Simulation summary

Al₂Ge₂O₇ (#15) by r2SCAN+rVV10 -> V/N 11.3 Å^3/atom; vs observed: volume = 11.39 Å³/atom (diffraction)
β-hafnium nitride iodide by r2SCAN+rVV10 -> ΔHf -1.64 eV per atom